DFT results

Crystal; Space group; System; Method; Volume [Å³/atom]; experiment
Sr2UNiO6; Fm-3m; -; SevenNet-l3i5 (machine-learned potential); 13.9; -
Zn4NbTi; F-43m, No. 216; -; PET-OMat-S (machine-learned potential); 15.1; -
CaIrSiSn; Cmc2_1, No. 36; at 2 GPa; PET-OMat-S (machine-learned potential); 20.1; -
CoRhScSi2; I-4m2, No. 119; -; SevenNet-0 (machine-learned potential); 14.8; -
magnesium telluride; F-43m, No. 216; at 1.5 GPa; r²SCAN; 32.5; MgTe (P63mc) at ambient pressure: volume = 33.00 Å³/atom (diffraction)
ordered SnSSe0.5Te0.5; Cm, No. 8; -; rev-vdW-DF2; 26.2; -
InCu3AuCo; P3m1, No. 156; -; r²SCAN; 14.1; -
Ti2CdSrN4; P4mm, No. 99; -; r2SCAN-L; 13.8; -
VAu6Zn; P4/mmm; -; MACE-MPA-0 (machine-learned potential); 17.3; -
LiNiMg2; Fm-3m, No. 225; -; LDA; 14.8; -
Ag3TaS3Te; R3m; -; r²SCAN; 28.9; -
Tl3ZnAsSe4; P1, No. 1; -0.5% biaxial strain in the (001) plane; GGA-PBEsol; 27.9; -
Pb2MgZnSe4; Pm; -; HSE; 31.3; -
NbLi3SeTe3; R3m, No. 160; -; GGA-PBEsol; 33.0; -
ZrTi3B2; P-1; -0.75% biaxial strain in the (100) plane; HSE; 13.7; -
Sn2AgNi3Sb; Cm, No. 8; at 8 GPa; SevenNet-l3i5 (machine-learned potential); 16.5; -
Zn3Li4; I4/mmm, No. 139; -; r²SCAN; 15.3; -
hafnium germanate; Pmmn, No. 59; -; PET-OMat-S (machine-learned potential); 10.9; HfGeO4 (I41/a): volume = 10.34 Å³/atom (diffraction)
Ag2CaGeS4; I-42m, No. 121; -0.5% uniaxial strain along [001]; r²SCAN; 21.6; -
BiScCa2O6; Fm-3m, No. 225; -; LDA; 13.3; -
ZnCdCaSi2; I-4m2, No. 119; -; GGA-PBEsol; 19.3; -
BiZn2Rh3; P-3m1, No. 164; -; r²SCAN; 15.3; -
Pd3Ni13; P-6m2; -; PET-OMat-S (machine-learned potential); 11.7; -
PdNiPt10; P2/m, No. 10; -; r²SCAN; 15.2; -